Calculated properties

Compound & Space group & System & Theory & Volume [Å³/atom] & experimental value \\
\hline
S₃Si₂Te & No. 5 & - & r²SCAN & 25.7 & - \\
Li₄N₂Zn & No. 166 & - & PET-OMAD-S (machine-learned potential) & 10.1 & - \\
MnOsSi4 & P4/mmm & - & HSE & 13.5 & - \\
Ti2TaAl3 & P-3m1 & - & PET-OMAD-S (machine-learned potential) & 16.0 & - \\
TiAgB & Cmcm & - & HSE & 12.6 & - \\
NbCuCo4 & F-43m & - & r²SCAN+rVV10 & 12.0 & - \\
Pt₅Ru & No. 12 & - & BEEF-vdW & 15.6 & - \\
BiCo₂GaNb₂ & No. 122 & - & HSE & 16.6 & - \\
Ta4Nb4MnFe & Cmmm & +2.4% uniaxial strain along [010] & r²SCAN & 16.6 & - \\
Ca₄N₆NbTa & No. 5 & - & vdW-DF3-opt1 & 15.1 & - \\
Al₂GaInN₄ & No. 12 & at 12 GPa & MACE-MPA-0 (machine-learned potential) & 9.5 & - \\
BrCl₂I₃Rb₆ & No. 5 & - & r²SCAN & 44.2 & - \\
beta-BeO & - & -1.2% biaxial strain in the (001) plane & PET-OMat-S+D3(BJ) (machine-learned potential) & 7.0 & unstrained BeO (P42/mnm): volume 6.97 Å³/atom (diffraction) \\
AsBiSb₂Y₄ & No. 65 & - & GGA-PBEsol & 27.7 & - \\
Ca₂SSe & No. 166 & - & MS1 & 25.2 & - \\
Al₂GaN₃ & No. 129 & +2.4% biaxial strain in the (110) plane & GGA-PBEsol & 8.9 & - \\